Computed values

GaSnO3 (gallium tin oxide) [P-31m, No. 162] | r²SCAN | mean atomic volume 14.7 A^3/atom
RbAgSe (rubidium silver selenide) [P4/nmm, No. 129] | HSE | mean atomic volume 28.6 A^3/atom
RhAs (rhodium arsenide) [P63/mmc, No. 194] | MACE-MPA-0 (machine-learned potential) | mean atomic volume 16.4 A^3/atom; vs experiment: RhAs (Pnma): volume 15.09 Å³/atom (diffraction)
intermetallic Sc2MnIr2Sn [P-3m1, No. 164] | r²SCAN | mean atomic volume 17.3 A^3/atom